Calculated properties

Task: estimate the HSE06+D3(BJ) result for Mo$_2$Se$_3$Te (space group P$\bar{6}$m2, No. 187).
Answer: calculated electronic band gap 0.92 eV
In the lab, Mo2Se3Te (alloy, P63/mmc) shows an optical gap of 1.42 eV (1 layer, photoluminescence peak).

Q: What does MACE-MPA-0 (machine-learned potential) give for IrCo6Pt (space group P-6m2)?
A: The lowest Γ-point phonon frequency excluding acoustic modes (imaginary reported as negative) is 86.95 cm^-1.

Task: estimate the GGA-PBEsol result for Cr$_9$Ir (space group C2/m, No. 12) (remark: doubtful).
Answer: magnetization M 0.18 μB/atom

Task: estimate the PBEsol+DMFT result for FeCo$_3$Pt (space group P2$_1$/m, No. 11) (at 12 GPa).
Answer: maximum dynamically screened moment of a d shell in the paramagnetic state 2.099 μ_B and max. instantaneous d moment 2.535 μ_B

Q: What does GGA-PBEsol give for Mn$_4$AuC$_2$As (space group P$\bar{6}$m2, No. 187)?
A: The formation energy per atom is -0.10 eV/atom.

Q: What does r²SCAN-L give for MoGa (space group R$\bar{3}$m, No. 166)?
A: The cell volume per atom is 15.5 Å³ per atom.

Task: estimate the PET-OMat-S (machine-learned potential) result for CeIrAl$_4$Ge$_2$ (space group P4/mmm, No. 123) (remark: without LO-TO splitting).
Answer: ω$_{max}$(Γ) 369 cm^-1

Q: What does SevenNet-0 (machine-learned potential) give for InCuO (space group P2$_1$/m, No. 11) (remark: doubtful: it relaxed to a cell whose proportions differ from the given one's by over 8%; without LO-TO splitting)?
A: The ω$_{max}$(Γ) is 634 cm^-1.

Q: What does HSE give for RbPbIBr$_2$ (space group Cmc2$_1$, No. 36)?
A: The calculated electronic band gap is 3.54 eV.

Task: estimate the GGA-PBEsol result for SbAl4PAs4 (space group R3m).
Answer: DOS within ~0.2 eV of E$_F$ 0.329 states/eV per atom

Q: What does rMS-RPBEl give for Cu$_2$Al$_3$ (space group I4/mmm, No. 139)?
A: The DOS within ~0.2 eV of E$_F$ is 0.346 states/eV per atom.

Task: estimate the GGA-PBEsol result for RbAg$_2$AuS$_2$ (space group C2/c, No. 15).
Answer: cell volume per atom 27.4 Å³ per atom

Task: estimate the SCAN+rVV10 result for LiLaPt$_2$Al$_2$ (space group P$\bar{3}$m1, No. 164).
Answer: cell volume per atom 18.4 Å³ per atom

Q: What does HSE give for KAgRuCl6 (space group P312) (remark: doubtful: the run may have ended in a false, metastable or unconverged electronic or spin state)?
A: The largest on-site spin moment is 1.325 μ_B.

Q: What does PET-OMAD-S (machine-learned potential) give for Cd$_2$PtSSe$_2$ (space group P$\bar{3}$m1, No. 164)?
A: The elastic stiffness constant C$_{44}$ is 26.13 GPa, the VRH Poisson's ratio is 0.346, the polycrystalline longitudinal sound velocity is 3.727 km/s, the v$_t$ (polycrystal) is 1.810 km/s and the Debye characteristic temperature from elastic data is 223.2 K.

Task: estimate the HSE06+D3(BJ) result for YInI (space group P$\bar{3}$m1, No. 164) (remark: doubtful: it includes the strain energy of another functional's geometry).
Answer: formation energy per atom -1.17 eV/atom

Task: estimate the revTPSS result for Zr$_6$FeAl$_2$ (space group P$\bar{6}$2m, No. 189).
Answer: DOS within ~0.2 eV of E$_F$ 1.131 states/eV per atom

Task: estimate the HSE result for YNi$_4$GaAl$_2$ (space group R$\bar{3}$m, No. 166) (remark: without LO-TO splitting).
Answer: ω$_{max}$(Γ) 342 cm^-1

Q: What does r²SCAN give for Au3Ni5 (space group I-4m2) (no spin)?
A: The lattice parameter along the a axis is 3.703 Å, the c lattice constant is 15.28 Å, the density is 14.02 g/cm³ and the mean NN distance is 2.580 Å.

Task: estimate the GGA-PBEsol result for Sr$_2$MgH$_6$ (space group P$\bar{3}$m1, No. 164) (remark: doubtful).
Answer: average electron effective mass 0.40 m₀

Q: What does HSE give for Ba$_4$Hf$_3$RuO$_{12}$ (space group P4/mmm, No. 123)?
A: The calculated electronic band gap is 0.00 eV.

Q: What does v2-sregTM give for Cr$_2$GeN (space group P6$_3$/mmc, No. 194) (fixed Ti$_2$GeN cell)?
A: The calculated electronic band gap is 0.00 eV.

Task: estimate the rev-vdW-DF2 result for Sn$_3$S$_2$Te$_4$ (space group P3m1, No. 156) (uniaxially strained by +1.5% along [11$\bar{2}$0]).
Answer: lattice parameter along the a axis 3.994 Å, c lattice constant 18.49 Å, density 6.002 g/cm³, mean NN distance 2.836 Å, shortest Te–neighbor distance in the first coordination shell 2.922 Å and d$_{max}$ from Te to its first coordination shell 2.972 Å

Q: What does optB88-vdW give for ZrTe$_3$Se (space group Ama2, No. 40)?
A: The cell volume per atom is 30.9 Å³ per atom.

Q: What does LDA+SOC give for carbon tet (space group I$\bar{4}$2m, No. 121)?
A: The average electron effective mass is 2.11 m₀.

Q: What does HSE give for La$_2$FeTe (space group R$\bar{3}$m, No. 166)?
A: The bulk modulus is 44 GPa.

Q: What does HSE give for In$_5$AlAs$_2$P$_4$ (space group P1, No. 1) (ε$_{biax}$ = +1% in the (010) plane, all other strains zero)?
A: The calculated electronic band gap is 1.36 eV.

Q: What does BEEF-vdW give for CoNiPt$_2$ (space group Pmmm, No. 47) (Pmmm-type order, 17% pairs of dissimilar atoms)?
A: The magnetization M is 0.82 μB/atom.

Q: What does BLYP give for Ba4CaO5 (space group I4/m) (remark: doubtful)?
A: The average electron effective mass is 0.57 m₀.

Task: estimate the OFR2 result for barium rhodate (space group P6$_3$/mmc, No. 194).
Answer: calculated electronic band gap 0.00 eV

Task: estimate the r²SCAN result for HfPdAu (space group I4mm).
Answer: DOS within ~0.2 eV of E$_F$ 0.332 states/eV per atom, average Fermi velocity 6.061 10⁵ m/s, Hill shear modulus 65.43 GPa, VRH-averaged elastic modulus E 174.7 GPa, elastic stiffness constant C$_{11}$ 219.8 GPa and elastic stiffness constant C$_{12}$ 169.0 GPa

Q: What does GGA-PBEsol give for V7Co (space group I4/mmm)?
A: The bulk modulus is 211 GPa.